[LDA+U] LiCuO (I4/mmm): cell volume per atom = 10.8 Å3/atom; vs experiment: volume = 11.50 Å³/atom (diffraction)
[PBEsol] Hg2Cd2S3Se (P3m1), (11-20) in-plane biaxial strain of -1%: cell volume per atom = 25.8 Å3/atom